How well do first-principles methods describe Mg(OH)F (Pnma)?

### Volume
| source | value | notes |
|---|---|---|
| the RPA on the volume (on r2SCAN's orbitals) | 9.01 Å³/atom | calculated |
| DFT (r2SCAN) | 8.98 Å³/atom | calculated |
| r2SCAN+rVV10 | 8.85 Å³/atom | calculated |
| AFQMC on the volume (with the RPA's size correction) | 9.03 Å³/atom | calculated |
| hybrid DFT (HSE06) | 9.12 Å³/atom | calculated |
| DFT-PBE | 9.45 Å³/atom | calculated |
| measured | 9.10 Å³/atom | diffraction |